Calculated properties

Within PBE+D3(BJ), Cl substituting for I in NiBrI in R3m, no. 160 (1/8 substitution) is found to have a maximum atom-resolved spin moment of 1.306 Bohr magnetons.
Zn substituting for Al (9-fold site) in Mn3Ir2Al3 in P-6m2, no. 187 (16.7% Zn-doped) was studied in TPSS, where its mean density of states in a window of roughly ±0.4 eV centred on EF equals 0.462 states/eV per atom, its net spin magnetisation per cell equals 22.37 Bohr magnetons and its maximum atom-resolved spin moment equals 3.614 Bohr magnetons.
the (11-20) AlBN2 surface in P3m1, no. 156 (film thickness 5.7 Å) was studied in DFT-LDA, where its ionization potential (IP) equals 5.34 eV.
A neutral Ge-site vacancy (site 2 of 4) in Sn2Si5Ge7 in Imm2, no. 44 (pure-element reservoirs, 28-atom supercell) was studied in r2SCAN meta-GGA, where its E_f equals 2.28 eV.
Within r2SCAN+D3(BJ), the (001) β-Ga2O3 surface in C2/m, no. 12 (film thickness 5.6 Å) is found to have an ionization potential (IP) of 7.06 eV.
A sheet of WSeTe in R3m (2 layers) was studied in PBE+rVV10L, where its calculated energy band gap equals 0.93 eV.
A two-dimensional (2D) nanosheet of 3R-MoSSe in R3m, no. 160 (2L) was studied in PBE+D3(BJ) (remark: doubtful), where its electron effective mass equals 0.56 m₀.
Within r2SCAN meta-GGA, BaAu5 in P6/mmm (remark: doubtful) is found to have a cell volume per atom of 23.2 A^3/atom. In the lab, BaAu5 (P6/mmm) shows a volume of 21.23 Å³/atom (diffraction).
the (11-20) Zn2SeTe surface in P3m1, no. 156 (film thickness 6.3 Å) was studied in PBEsol+D3(BJ), where its ionization potential (IP) equals 5.69 eV.
Within HSE06@PBE, the (100) LaSi2TaO8 surface in I-4m2, no. 119 (film thickness 3.4 Å) is found to have a calculated minimum direct band gap of 3.813 eV.
Within DFT (PBEsol), Ge2ZrTiO8 in C222, no. 21 is found to have a lattice parameter a of 5.312 angstrom, a lattice parameter b of 9.957 angstrom, a unit cell dimension c of 5.319 angstrom, a ρ of 4.868 g/cm^3, an average distance from each atom to its closest neighbor of 1.918 angstrom and a mean nearest-neighbour (NN) distance of zirconium for a coordination number of 6 of 2.064 angstrom.
Within SevenNet-0+D3(BJ) (machine-learned potential), the (100) GeSiO4 surface in Pmn21, no. 31 (film thickness 5.6 Å) is found to have a specific surface energy of 1.10 J m-2.
A neutral Au vacancy in KRbAu2 in Fm-3m (32-atom cell) was studied in PBE0 (remark: doubtful: the step to a band edge, which was taken from another method's bands, may not hold here), where its calculated largest gap near EF equals 0.298 eV and its calculated electronic gap between occupied and empty levels equals 0.131 eV.
Nb2W3S5Se5 in Cm, no. 8 was studied in PBE+D3(BJ), where its enthalpy of formation equals -0.86 eV atom⁻¹.
Within DFT (PBE), a two-dimensional (2D) nanosheet of Sn2Pt2S3Se5 is found to have an enthalpy of formation of -0.40 eV atom⁻¹.
A two-dimensional (2D) nanosheet of SnPtS2Se2 in Pm, no. 6 (3L) was studied in PBE+D3(BJ), where its harmonic average of the effective mass of holes over crystal directions equals 0.543 m₀.
Within MACE-MPA-0 (machine-learned potential), the (001) surface of CoNiAl2 in Cmcm (6.1 Å film) is found to have a specific surface energy of 1.74 J m-2.
Within PBE+D3(BJ), Sb substituting for S (next to 3 Ga) in InGaSSe in P3m1 (12.5% Sb) (remark: doubtful: the moment doesn't fit the electron count, so bands are partly filled on this k-mesh) is found to have a calculated largest gap near EF of 0.336 eV and a calculated electronic gap between occupied and empty levels of 0.000 eV.
Within r2SCAN meta-GGA, W substituting for Zr in HfZrCN in P3m1, no. 156 (25% W-doped) is found to have a mean density of states in a window of roughly ±0.4 eV centred on EF of 0.239 states/eV per atom.
Within r2SCAN meta-GGA, InGa3AlBP6 in P1 is found to have a cell volume per atom of 19.4 A^3/atom.
Cd3MnS4 in I-42m, no. 121 was studied in DFT (PBE), where its lattice parameter a equals 5.837 angstrom and its unit cell dimension c equals 11.63 angstrom.
Within DFT (PBE), CuAl3 in Pm-3m, no. 221 is found to have a lattice parameter a of 3.931 angstrom, a ρ of 3.950 g/cm^3, an average distance from each atom to its closest neighbor of 2.780 angstrom and a mean nearest-neighbour (NN) distance of copper for a coordination number of 12 of 2.780 angstrom.
Within DFT (PBEsol), a two-dimensional (2D) nanosheet of SnSSe is found to have a harmonic average of the effective mass of holes over crystal directions of 0.340 m₀.
A neutral O-site vacancy in ilmenite-type MnNiO3 in R-3, no. 148 (pure-element reservoirs, 40-atom supercell) was studied in RPBE (remark: doubtful: it includes the strain energy of another functional's geometry), where its E_f equals 2.87 eV.